Simulation summary

Calculations on a 2D sheet of GaSF (P3m1, No. 156) (2 layers) with r2SCAN+D3(BJ) (remark: doubtful) yield a theoretical band gap of 0.84 eV. Calculations on a neutral copper monovacancy (V_{Cu}) (site 1 of 5) in NiCu15 (P-6m2, No. 187) (48-atom cell) with r2SCAN+rVV10 yield a density of states within about 0.4 eV of the Fermi level of 0.354 states/eV per atom. Calculations on neutral interstitial lithium (Li_{i}) in TaNbSi3C5 (P3m1, No. 156) (40-atom cell) with r2SCAN+rVV10 yield a density of states within about 0.4 eV of the Fermi level of 0.290 states/eV per atom. With r2SCAN meta-GGA, we obtain for K2CdO2 (Pbcn) a volume of 19.1 Å³/atom. Experimentally, K2CdO2 (Pbcn) has a volume of 19.20 Å³/atom (diffraction). Calculations on the (010) surface of CoAsS (Pca21) (11.0 Å film) with HSE06 hybrid DFT yield a surface energy of 1.45 J/m2. With HSE06 hybrid DFT, we obtain for the YScPd (001) surface (Pnma, No. 62) (4.2 Å film) a work function of 2.55 eV. With PET-OMAD-S (machine-learned potential), we obtain for SrLaCuSe3 (P21/m) a formation energy of -1.53 eV/atom. Calculations on a neutral Ge vacancy in Sc6Ge2PS3 (C2/m) (36-atom cell) with r2SCAN meta-GGA yield a density of states within about 0.4 eV of the Fermi level of 0.305 states/eV per atom.